First-principles data

1. ordered NiGe₀.₂₅Si₀.₇₅ (space group P2₁, monoclinic), at 10 GPa: r2SCAN calculated energy band gap 0.00 eV
2. ZrTi₅CrN₇ (space group I4mm, tetragonal): PBEsol heat of formation -1.68 eV per atom
3. Cd₂Sb₂O₇ (cadmium pyroantimonate) (space group C2/m, monoclinic): r2SCAN heat of formation -1.37 eV per atom
4. ordered GeS₀.₂₅Se₀.₇₅ (space group Pm, monoclinic): vdW-DF-C09 calculated energy band gap 0.58 eV [lab value: GeS0.25Se0.75 (alloy, Pnma): band gap = 1.27 eV (nanostructure, diffuse reflectance)]
5. Al₂GaIn₂P₅ (space group R3m, rhombohedral): HSE06 calculated energy band gap 2.02 eV
6. MoSe2, sheet, +1.5% biaxial strain in its plane: PBEsol lowest Γ-point phonon frequency excluding acoustic modes (imaginary reported as negative) 166.0 1/cm
7. VMoTiN₃ (space group Imm2, orthorhombic): PBEsol volume 9.2 Å^3/atom
8. Mo2Ga3 (space group P4/m), on the lattice of Ta2Ga3: PBEsol average distance from each atom to its closest neighbor 2.554 Å, mean Mo-site bond distance (CN = 12) 2.846 Å
9. MoTiN₂ (space group P4/mmm, tetragonal): r2SCAN lowest Γ-point phonon frequency excluding acoustic modes (imaginary reported as negative) -238.9 1/cm
10. GaScYN₃ (space group Imm2, orthorhombic), +1.5% biaxial strain in the (001) plane: PBEsol (remark: doubtful) electron effective mass m* 0.35 m₀
11. WV₈Ta₃ (space group R3m, rhombohedral), +1.2% biaxial strain in the (0001) plane: PET-OMat-S (machine-learned potential) ΔE vs. the undeformed cell 3.310 meV/atom, average in-plane stress (tensile positive) 2.906 GPa
12. ordered In₀.₇₅Al₀.₂₅N (space group Pmm2, orthorhombic): PET-OMAD-S+D3(BJ) (machine-learned potential) incompressibility 153 GPa
13. TiV2NbSi4 (space group Pmm2): WC DOS within ~0.2 eV of E_F 0.566 states/eV per atom
14. InSbS₃ (space group R3m, rhombohedral): LDA lowest Γ-point phonon frequency excluding acoustic modes (imaginary reported as negative) 58.90 1/cm
15. La₂Ti₂O₇ (lanthanum dititanate) (space group Cmc2₁, orthorhombic), -3.6% uniaxial strain along [010], other dimensions held: PET-OMat-S+D3(BJ) (machine-learned potential) ΔE vs. the undeformed cell 11.74 meV/atom, tension-positive uniaxial stress -8.461 GPa
16. Pb2SnS4 (space group Ama2): rSCAN (remark: doubtful) electron effective mass m* 0.84 m₀
17. hexagonal magnesium diboride, at 3 GPa: PBE DOS within ~0.2 eV of E_F 0.232 states/eV per atom, ⟨v_F⟩ 8.394 10⁵ m/s, free-carrier plasma energy averaged over all directions 7.125 eV, intraband plasma energy for polarisation parallel to the basal plane 7.226 eV, Drude plasma frequency for light polarized along c 6.918 eV, orientation-averaged ρλ product 8.918 10⁻¹⁶ Ω m² [lab value: MgB2 (P6/mmm): plasma energy = 6.3 eV (roughly, along c, from the spectral weight below 1.7 eV, at room temperature, by ellipsometry and reflectivity, on a single crystal); MgB2 (P6/mmm) at ambient pressure: plasma energy = 6.3 eV (in the basal plane, 295 K, ellipsometry and reflectivity)]
18. SiSn (space group P63mc), +1% biaxial strain in the (0001) plane, other dimensions held: PBE ΔE vs. the undeformed cell 2.378 meV/atom
19. BiTeCl (bismuth telluride chloride), 2D slab, +1.6% uniaxial strain along a shortest lattice vector: SevenNet-0 (machine-learned potential) ΔE vs. the undeformed cell 0.743 meV/atom, σ_2D (uniaxial, tensile positive) 0.272 N/m
20. perovskite KMgF3 (space group Pm-3m), +3% uniaxial strain along [110], other dimensions held: PET-OMat-S (machine-learned potential) ΔE vs. the undeformed cell 4.346 meV/atom, tension-positive uniaxial stress 3.387 GPa
21. Al₂Cu₃AgTi₂ (space group Pm, monoclinic): PBE calculated energy band gap 0.00 eV
22. HgLa₄SrSe₈ (space group I4̄, tetragonal): PBE+D3(BJ) (remark: doubtful) harmonic mean of the directional hole effective masses 0.380 m₀
23. TiSiC₂ (space group P3m1, trigonal): r2SCAN (remark: doubtful) electron effective mass m* 0.97 m₀
24. NiAs-type MoN (space group P63/mmc): PBE volume 10.0 Å^3/atom [lab value: MoN (P63mc): volume = 10.01 Å³/atom (diffraction)]
25. CsW2Se6 (space group Fd-3m): PBE (remark: doubtful) DOS within ~0.4 eV of E_F 0.620 states/eV per atom
26. double perovskite TaBa₂ScO₆ (space group Fm3̄m, cubic), P4/mmm order with 100% unlike pairs: MACE-MPA-0 (machine-learned potential) heat of formation -3.34 eV per atom
27. β-dipotassium carbonate (space group C2/c, monoclinic), +1.5% uniaxial strain along [010], other dimensions held: SevenNet-0 (machine-learned potential) ΔE vs. the undeformed cell 0.783 meV/atom, tension-positive uniaxial stress 0.993 GPa
28. Nb₂O₅ (niobium(V) oxide) (space group Cmmm, orthorhombic), -2.4% uniaxial strain along [100]: HSE06@PBE calculated energy band gap 3.47 eV [lab value: Nb2O5 (phase not stated): band gap = 3.4 eV (n-type)]
29. AlRuLa₂O₆ (space group I4/m, tetragonal): PBEsol volume 11.4 Å^3/atom
30. NiCo₂Li₃O₆ (space group C2/m, monoclinic), -0.8% biaxial strain in the (001) plane: PET-OMat-S (machine-learned potential) volume 8.3 Å^3/atom
31. Mn₃TeO₆ (manganese orthotellurate) (space group R3̄, rhombohedral), -1% uniaxial strain along [11-20]: PBEsol maximum local spin moment 4.431 μ_B, ΔE vs. the undeformed cell 0.504 meV/atom, tension-positive uniaxial stress -1.192 GPa
32. rutile stannic oxide, +3% uniaxial strain along [001]: rigid-ion Morse (force field) volume 12.1 Å^3/atom [lab value: unstrained SnO2 (P42/mnm): volume = 11.91 Å³/atom (diffraction)]